HSE06+D3(BJ) predicts that ordered Hf0.5Zr0.5SeS0.25Te0.75 (Pm) has a V/N of 25.4 Å^3/atom.
DFT (LDA) gives BaSr3Cl4I4 (I4mm) a V/N of 33.7 Å^3/atom.
DFT (r2SCAN) gives ZnIn4P4Se (R3m) a V/N of 25.3 Å^3/atom.
DFT (PBEsol) predicts that MgLaPd2Si (I-4m2) has a V/N of 19.3 Å^3/atom.
HISS gives ScZr2MgN (P4/mmm) (+0.8% biaxial strain in the (001) plane) a V/N of 18.3 Å^3/atom.
r2SCAN+rVV10 gives Sc6Ru2LiAg3 (I4mm) a V/N of 18.5 Å^3/atom.
DFT (PBEsol) predicts that BaCaCdAs2 (Cmc21) has a V/N of 27.4 Å^3/atom.
DFT (r2SCAN) predicts that TiNbV2N4 (P3m1) has a V/N of 11.0 Å^3/atom.
DFT (PBEsol) predicts that Cs3Au2Br (Immm) (at 4 GPa) has a V/N of 34.4 Å^3/atom.
DFT (LDA) predicts that tin selenide (P3m1) (-1.2% biaxial strain in the (0001) plane) (remark: doubtful: it relaxed to a cell whose proportions differ from the given one's by over 8%) has a V/N of 27.7 Å^3/atom. In the lab, unstrained SnSe (Fm-3m) shows a volume of 27.27 Å³/atom (diffraction).
rVV10 gives hafnium disulfide (Pa-3) a V/N of 21.1 Å^3/atom.
Stillinger-Weber (force field) gives ordered Zn0.25Hg0.75S0.25Se0.5Te0.25 (Pmm2) a V/N of 27.0 Å^3/atom.
DFT (PBEsol) predicts that W2Nb2CN (P3m1) has a V/N of 12.9 Å^3/atom.
SevenNet-0 (machine-learned potential) gives BaPdAlSi2 (I-4m2) a V/N of 20.6 Å^3/atom.
DFT (r2SCAN) predicts that Zn3InGaS6 (R3m) has a V/N of 20.6 Å^3/atom.
hybrid DFT (HSE06) predicts that LaGa2 (Fd-3m) has a V/N of 21.8 Å^3/atom. As measured, LaGa2 (P6/mmm) has a volume of 23.79 Å³/atom (diffraction).
PET-MAD-S 1.6 (machine-learned potential) predicts that Sc2InAl3N6 (P3m1) has a V/N of 10.0 Å^3/atom.
PET-OMat-S (machine-learned potential) gives GaAl2P2As (P3m1) (at 1 GPa) a V/N of 21.5 Å^3/atom.
LAK gives ZrRuNiSi2 (I-4m2) a V/N of 14.8 Å^3/atom.
SevenNet-l3i5 (machine-learned potential) gives Ag2CuPbTe4 (I-42m) a V/N of 33.0 Å^3/atom.
DFT (PBEsol) gives TiGaSi (Cmcm) a V/N of 14.7 Å^3/atom.
r2SCAN-L gives MgScAu2 (Fm-3m) a V/N of 18.6 Å^3/atom.
hybrid DFT (HSE06) gives SrRhP (P-6m2) a V/N of 21.4 Å^3/atom.
DFT (r2SCAN) gives Lu2In (P63/mmc) a V/N of 26.0 Å^3/atom.